Calculated properties

As measured, Cr5O12 (Pbcn) has a formation enthalpy of -2888.9 kJ/mol (298 K). According to r2SCAN+U, hexagonal Cr5O12 (space group #177) has a heat of formation of -1.72 eV atom⁻¹. According to r2SCAN meta-GGA, PdTlPb2 (space group P4/mmm) has an atomic volume of 25.8 Å³ per atom. According to r2SCAN meta-GGA, cubic B2GeO6Sr (space group #205) (spin-restricted) has a heat of formation of -2.47 eV atom⁻¹. At the r2SCAN+U level, triclinic Ba3MnO4 (space group #2) shows a heat of formation of -2.61 eV atom⁻¹. Measurements on Co2O3 (phase not stated) find a density of 5.18 g/cm³ (288 to 298 K). According to r2SCAN meta-GGA, corundum-type Co2O3 has a ρ of 6.54 g/cc, an energy relative to competing phases of -50 meV per atom and a cohesion energy of 4.92 eV atom⁻¹. Experiment gives Cs2SnCl6 (Fm-3m) an optical gap of 4.89 eV (powder, diffuse reflectance). At the HSEsol level, vacancy-ordered double perovskite Cs2SnCl6 (space group Fm-3m) shows a calculated minimum direct energy gap of 4.15 eV, a ρ of 3.53 g/cc and an energy relative to competing phases of -82 meV per atom. According to r2SCAN meta-GGA, tetragonal B4C4GdY (space group #97) has an atomic volume of 10.4 Å³ per atom. At the r2SCAN meta-GGA level, LiAl2SbO6 (space group R3) shows an atomic volume of 9.5 Å³ per atom. According to PBE force theorem, monoclinic Cl6MnRu (space group #15) (transition: Curie) has a Curie-Weiss temperature ΘCW from force-theorem exchange parameters of 289 K, a spin-wave bandwidth (magnetic force theorem) of 72 meV and a coefficient D of the long-wavelength magnon dispersion ħω ≈ Dq² from the force theorem of 257 meV Å². According to r2SCAN+rVV10, monoclinic Ag5Au3Hg4P8 (space group #10) has a compression modulus of 72 GPa. According to r2SCAN meta-GGA, hexagonal AuCdSc (space group #189) has a ρ of 9.77 g/cc, an energy relative to competing phases of -11 meV per atom, a cohesion energy of 3.44 eV atom⁻¹ and a D(EF) of 0.82 per eV per atom. According to PBEsol+U+V, orthorhombic CoCu2O3 (space group #59) (element: Cu) has a mean U_LR of 9.29 eV, an average metal–ligand intersite Hubbard V from linear response of 0.99 eV and a d character of the VBM (PBEsol+U+V) of 17 %. According to r2SCAN meta-GGA, monoclinic Ge4Mo3U2 (space group #14) has a magnetic moment per atom of 0.49 Bohr magnetons per atom. At the r2SCAN+U level, trigonal Al2F9V (space group #164) (remark: the magnetic order is undecided) shows a largest atomic magnetic moment of 1.54 μ_B, a saturation magnetisation μ_0M_s of 0.15 T and an energy by which FM order is favored over the best competing order of 0.0 meV per magnetic atom. According to G0W0 with the Wannier-Mott model (from r2SCAN), hexagonal BaNaP (space group #189) has a G0W0-BSE energy of the first direct exciton of 1.78 eV. At the r2SCAN+U level, tetragonal CoO (space group #136) shows a calculated minimum direct energy gap of 1.29 eV.